hexagonal V [P6/mmm] | PET-MAD-S 1.6 (machine-learned potential) | volume per atom 14 Å³ per atom; vs experiment: V (Im-3m): volume 13.89 Å³/atom (diffraction)
AlAu [P-6m2], 1 + 1 superlattice | DFT-r2SCAN | ρ0 × λ (∥ c) 8.703 10⁻¹⁶ Ω m²